Simulation summary

BaAl4 in I4/mmm, P = 4 GPa by PET-MAD-S 1.6 (machine-learned potential) -> volume 22.1 Å³ per atom
fcc copper by RPBE -> volume 12.5 Å³ per atom [expt.: volume = 11.50 Å³/atom (diffraction)]
TaZrCN in P3m1 by PET-OMat-S (machine-learned potential) -> lowest optical phonon at the zone centre (negative if imaginary) 115.3 cm⁻¹
TiMoN2 in R-3m by PBE -> density of states within about 0.2 eV of the Fermi level 0.555 states/eV per atom, mean Fermi velocity 5.170 10⁵ m/s
Sr2RuNbO6 in I4/m, (001) biaxial strain, ε = -0.75% by HSE06 -> calculated band gap 0.00 eV
AlB5P6 in Cm, -1.6% uniaxial strain along [100] by PBE -> volume 13.0 Å³ per atom
Zr2CN in P4/mmm by LAK -> calculated band gap 0.00 eV
Lu3CuS3Te2 in P-62m by PBE -> lowest optical phonon at the zone centre (negative if imaginary) 20.34 cm⁻¹